DFT results

| Compound | Symmetry | System | Theory | Remark | Result | measured |
|---|---|---|---|---|---|---|
| La6InAgZn4 | I4/mmm | - | r2SCAN | without LO-TO splitting | highest-frequency Γ mode without LO–TO splitting 131 cm-1 | - |
| BaGa2O4 | I41/a | - | HISS+SOC | without LO-TO splitting | highest-frequency Γ mode without LO–TO splitting 714 cm-1 | - |
| Rb2TlSbO4 | Imm2 | - | r2SCAN | - | frequency of the lowest Γ-point optical mode (negative values denote imaginary frequencies) -48.57 cm-1; average high-frequency dielectric constant 3.346; n_avg (long-wavelength limit, mean over directions) 1.829 | - |
| Ti3CO8 | P1 | - | SevenNet-0 (machine-learned potential) | - | V/N 20.1 A^3/atom | - |
| alpha-AgGaO2 | - | - | M06-SX | - | theoretical lowest direct bandgap 3.913 eV | AgGaO2 (Pna21): band gap = 2.19 eV (powder) |
| LN-type ZnTiO3 | - | uniaxial strain ∥ [1-100]: -1.6% | rigid-ion Morse (force field) | - | energy difference ΔE with respect to the unstrained lattice 2.381 meV/atom; axial stress under uniaxial loading (tensile positive) -4.759 GPa | - |
| ZrSbSe | Immm | - | r2SCAN | - | formation energy per atom -1.08 eV/atom | - |
| CsRbHfCl2I4 | Cm | - | LDA | - | orientationally averaged effective hole mass (harmonic average) 1.242 m_e; enthalpy of mixing ΔH_mix from the C2/m end members Rb2HfCl2I4 and Cs2HfCl2I4 1.776 meV/atom | - |
| CoPdNi4 | Cmmm | +2.25% (001) biaxial strain | BLYP | - | near-Fermi-level density of states (DOS, window half-width ≈ 0.2 eV) 1.428 states/eV per atom; spin polarization around the Fermi energy -79.68 %; maximum local spin moment 1.813 μ_B | - |
| WVGeSi3 | Cm | - | r2SCAN+SOC | - | theoretical energy band gap 0.00 eV | - |
| In3Ga5P2As6 | R3m | P = 1 GPa | r2SCAN | without LO-TO splitting | highest-frequency Γ mode without LO–TO splitting 368 cm-1 | - |
| TiMg | P4/nmm | - | r2SCAN | doubtful | Fermi-surface average of vF 3.204 10⁵ m/s | - |
| Be2Mg2SeTe3 | R3m | - | MS1 | - | orientationally averaged effective hole mass (harmonic average) 0.478 m_e | - |
| LiSi2P3 | Imm2 | +1.5% shear strain between [001] and [100] | SevenNet-l3i5 (machine-learned potential) | - | frequency of the lowest Γ-point optical mode (negative values denote imaginary frequencies) 99.51 cm-1 | - |
| Mg2AlGaAs2O2 | Pc | - | MACE-MPA-0 (machine-learned potential) | - | Hill shear modulus 25.47 GPa; isotropic Young's modulus in the Voigt–Reuss–Hill (VRH) scheme 68.31 GPa; frequency of the highest optical mode at Γ in the computed cell 544.2 cm-1; enthalpy of mixing ΔH_mix from the Pca21 end members MgGaAsO and MgAlAsO 1.003 meV/atom; Voigt-Reuss-Hill Poisson ratio ν_VRH 0.341; vL (polycrystal) 5.189 km/s | - |
| Mn5Ge | Cmmm | - | PET-OMat-S (machine-learned potential) | - | formation energy per atom -0.09 eV/atom | - |
| Mo3SnS7Te | P3m1 | uniaxial strain ∥ [1-100]: -0.5% | r2SCAN+rVV10 | - | near-Fermi-level density of states (DOS, window half-width ≈ 0.4 eV) 0.079 states/eV per atom | - |
| NaSr2InI5Br | P1 | - | r2SCAN | - | orientationally averaged effective hole mass (harmonic average) 4.628 m_e; frequency of the highest optical mode at Γ in the computed cell 140.8 cm-1; enthalpy of mixing ΔH_mix from the R3 end members NaSr2InBr6 and NaSr2InI6 0.685 meV/atom | - |
| YHBrI | P63mc | uniaxial strain ∥ [0001]: -1% | HSE06+BSE | - | RI at 589 nm (incl. excitons) 2.469 | - |
| BaTe | Pm-3m | -1.5% biaxial strain in the (001) plane, other dimensions held | r2SCAN | - | energy difference ΔE with respect to the unstrained lattice 5.588 meV/atom; direction-averaged in-plane stress σip (positive for tension) -1.508 GPa | - |
| BaLuO2Cl | P4mm | lattice fixed to that of BaLaO2Cl | HSE06 | - | theoretical energy band gap 4.51 eV | - |
| Ga2B2AsP3 | Pm | - | HSE06 | - | theoretical energy band gap 1.07 eV | - |
| Sr2AgAuO4 | C2/m | -0.5% (100) biaxial strain | PET-OMat-S (machine-learned potential) | - | frequency of the lowest Γ-point optical mode (negative values denote imaginary frequencies) 50.67 cm-1 | - |
| LaFeF6 | Fm-3m | +1.6% biaxial strain in (110), no Poisson relaxation | PBEsol+DMFT | - | long-time d-shell moment in the paramagnet (maximum over sites) 4.817 μ_B; largest equal-time local magnetic moment of any d shell 4.834 μ_B | - |